Simulation summary

crystal; space group; system; experiment; method; remark; result
NaYF2I2; R3m; -; -; PBE+D3(BJ); -; ΔHf -2.49 eV atom⁻¹
Al2Ga3InN6; No. 8; -; -; PET-OMAD-S (machine-learned potential); -; V/N 11.7 Å³ per atom
rutile-type Br2Ca; -; -; -; SCAN; -; calculated VBM–CBM gap 5.00 eV
PtZn; No. 194; constrained to the PtSn lattice; -; revTPSS; doubtful; mean density of states in a window of roughly ±0.2 eV centred on EF 0.339 states/eV per atom
CO2Sn2; No. 119; -; -; r²SCAN+rVV10; -; ΔHf -0.61 eV atom⁻¹
AlAs2P; No. 164; constrained to the AlBAs2 lattice; -; r2SCAN; -; calculated VBM–CBM gap 0.00 eV
GeSn; No. 44; -; -; LDA; -; V/N 27.3 Å³ per atom
GeHf3O8; No. 10; -; -; PBE; -; bulk modulus 205 GPa
HfTa2Fe; P4/mmm; -; -; r2SCAN; -; "mean density of states in a window of roughly ±0.2 eV centred on EF 0.753 states/eV per atom; average band velocity magnitude at EF 4.284 10⁵ m/s; spin polarisation near the Fermi level -2.30 %; highest spin moment of any atom 1.437 Bohr magnetons"
GaInPSb; No. 156; ε_biax = -1.6% in the (0001) plane; -; PBE; -; "mean density of states in a window of roughly ±0.2 eV centred on EF 0.201 states/eV per atom; average band velocity magnitude at EF 3.543 10⁵ m/s; strain energy Es 4.427 meV per atom; ⟨σ∥⟩ (tension positive) -1.478 GPa"
O4SiTi; No. 3; ε_biax = -1% in the (001) plane; -; PBEsol; -; "unit-cell parameter a 5.757 Å; lattice parameter b 5.275 Å; unit cell dimension c 9.257 Å; calculated density 2.480 g/cc; avg. NN distance rNN 1.676 Å; minimum first-shell coordination distance d_min of O 1.626 Å"
As4MgSi2Zn; No. 82; ε = -3.6% along [110], all other strain components zero; -; PBEsol; -; "harmonic mean of the directional hole effective masses 0.221 m₀; strain energy Es 11.48 meV per atom; uniaxial stress (tension positive) -4.608 GPa"
SnAs; Fm-3m; on the lattice of SnSb; -; LDA; -; bulk modulus 28 GPa
Hf3N4Ti; No. 166; -; -; vdW-DF-cx; -; mean density of states in a window of roughly ±0.2 eV centred on EF 0.311 states/eV per atom
L12 FeNi3; No. 221; external pressure of 2.5 GPa; FeNi3 (Pm-3m) at ambient pressure: volume 11.14 Å³/atom (diffraction); MACE-MPA-0 (machine-learned potential); -; V/N 11.0 Å³ per atom
SnCdO2; Cm; -; -; rev-vdW-DF2; -; average distance from the Cd site to its 2 nearest neighbors 2.319 Å